With DFT (PBEsol), we obtain for Pb substituting for Ga in Heusler Co2MnGa [Fm-3m] (1 in 8) (remark: doubtful) a total spin moment per cell of 33.65 μ_B. With r2SCAN meta-GGA, we obtain for the (111) surface plane of Sc2Ni6B [Fm-3m, No. 225] (slab thickness = 13.0 Å) a calculated electronic band gap of 0.00 eV. Calculations on ordered CdS0.2Te0.2Se0.6 [Cm, No. 8] with MACE-MPA-0 (machine-learned potential) yield a ΔHf of -0.44 eV atom⁻¹. Calculations on iron monoboride [Pnma, No. 62] with OFR2 yield a calculated electronic band gap of 0.00 eV. Experimentally, FeB (Pnma) has a band gap of 0 eV (a metal, no gap). Calculations on the (001) surface plane of Sr8MgIn2 [Immm, No. 71] (slab thickness = 16.1 Å) with r2SCAN meta-GGA yield a work function φ of 2.88 eV. With HSE06 hybrid DFT, we obtain for the (001) surface of Ag2SeO4 [Fddd] (12.5 Å film) a CBM depth below vacuum of 4.87 eV. With DFT (PBEsol), we obtain for a (110) film of MgRu2Al3 (about 9 Å thick (on the ordered crystal's own axes)) a lattice parameter along the a axis of 4.338 Å, a cell length b of 9.348 Å, a mean nearest-neighbour distance of 2.574 Å and a thickness between the outermost atoms of 7.226 Å. Calculations on the (001) surface plane of PdAu2Al6 [Immm, No. 71] (slab thickness = 19.0 Å) with MS0 (remark: doubtful: it includes the strain energy of another functional's geometry) yield a surface energy per unit area of 1.37 J m-2. Calculations on MgZn2O3 [Fmmm, No. 69] with DFT (PBEsol) (remark: doubtful: it relaxed to a cell whose proportions differ from the given one's by over 8%) yield a calculated electronic band gap of 1.49 eV. Measurements on MgZn2O3 (alloy, P63mc) find a band gap of 3.99 eV (film, optical transmission). With r2SCAN meta-GGA, we obtain for YbAgBi [P63mc, No. 186] (remark: doubtful) a ΔHf of -0.60 eV atom⁻¹. Calculations on BaSrIrBiO6 [P1, No. 1] with MACE-MPA-0 (machine-learned potential) yield a compression modulus of 117 GPa. Calculations on the (0001) surface plane of MnNi3 [P63/mmc, No. 194] (slab thickness = 6.1 Å) with PBEsol+DMFT yield a largest local d moment surviving at long times in the paramagnet of 3.789 μ_B and a largest unscreened (instantaneous) d-shell local moment of 3.892 μ_B. Calculations on In3BN4 [P63mc, No. 186] with PET-OMAD-S (machine-learned potential) yield a GH of 74.84 GPa, a Young's modulus E in the Hill approximation of 195.0 GPa, an elastic modulus C11 of 260.5 GPa, an elastic modulus C12 of 125.4 GPa, an elastic modulus C13 of 94.26 GPa and an elastic modulus C33 of 334.9 GPa. Calculations on titanium substituting for calcium in Ca2MgAg4Al3 [P-4m2, No. 115] (12.5% Ti doping) with DFT-LDA yield an electronic DOS in a window of about ±0.4 eV centered on the Fermi energy of 0.477 states/eV per atom. With PET-OMat-S (machine-learned potential), we obtain for a neutral iron-site vacancy in MnFeSi2 [P4/mmm, No. 123] (32-atom cell, chemical potentials of the pure elements) a formation energy E_f of 1.75 eV. Calculations on ZnSiSbAs [I212121, No. 24] with r2SCAN+SOC yield a hole effective mass (harmonic mean over directions) of 0.136 m_e.